{"formula": "antifluorite Li2Te", "xc": "PBEsol", "remark": "without LO-TO splitting", "highest optical phonon frequency at Γ [cm⁻¹]": 305}
{"formula": "BiCaHg", "sg": "F-43m, No. 216", "case": "keeping the CaAuBi lattice", "xc": "PBE+D3", "remark": "without LO-TO splitting", "highest optical phonon frequency at Γ [cm⁻¹]": 181}
{"formula": "GaSe", "case": "sheet, -1.5% uniaxial strain in its plane, at right angles to a shortest lattice vector", "xc": "PBE", "remark": "without LO-TO splitting", "highest optical phonon frequency at Γ [cm⁻¹]": 296}
{"formula": "AlCu2Ti", "sg": "P4/mmm, No. 123", "xc": "PBE", "remark": "without LO-TO splitting", "highest optical phonon frequency at Γ [cm⁻¹]": 321}
{"formula": "zincblende ClCu", "sg": "F-43m, No. 216", "case": "uniaxial strain ∥ [001]: -1%", "xc": "PBEsol", "remark": "without LO-TO splitting", "highest optical phonon frequency at Γ [cm⁻¹]": 170, "experimental value": "unstrained ClCu (F-43m): highest zone-centre phonon 173 cm⁻¹ (single crystal, 80 K, Raman)"}
{"formula": "Ca2O6PtZr", "sg": "C2/m, No. 12", "xc": "PET-OMat-S (machine-learned potential)", "remark": "without LO-TO splitting", "highest optical phonon frequency at Γ [cm⁻¹]": 684}
{"formula": "AgCl2Li", "sg": "R-3m, No. 166", "xc": "PET-OMat-S (machine-learned potential)", "remark": "without LO-TO splitting", "highest optical phonon frequency at Γ [cm⁻¹]": 253}
{"formula": "MgZn2O3", "sg": "Imm2", "case": "+1.2% uniaxial strain along [001]", "xc": "PBEsol", "remark": "without LO-TO splitting", "highest optical phonon frequency at Γ [cm⁻¹]": 535}
{"formula": "ordered Hf0.125Ti0.875Si0.875Ge0.125", "sg": "Pm, No. 6", "xc": "PET-OMat-S (machine-learned potential)", "remark": "without LO-TO splitting", "highest optical phonon frequency at Γ [cm⁻¹]": 437}
{"formula": "ordered Hg0.5Zn0.5S", "sg": "P3m1, No. 156", "xc": "MACE-MPA-0 (machine-learned potential)", "remark": "without LO-TO splitting", "highest optical phonon frequency at Γ [cm⁻¹]": 301}
{"formula": "Ni2SnW", "sg": "Fm-3m, No. 225", "xc": "SevenNet-l3i5 (machine-learned potential)", "remark": "without LO-TO splitting", "highest optical phonon frequency at Γ [cm⁻¹]": 166}
{"formula": "ordered SrHf0.5Ti0.5O3", "sg": "I4/m, No. 87", "xc": "MACE-MPA-0 (machine-learned potential)", "remark": "without LO-TO splitting", "highest optical phonon frequency at Γ [cm⁻¹]": 795}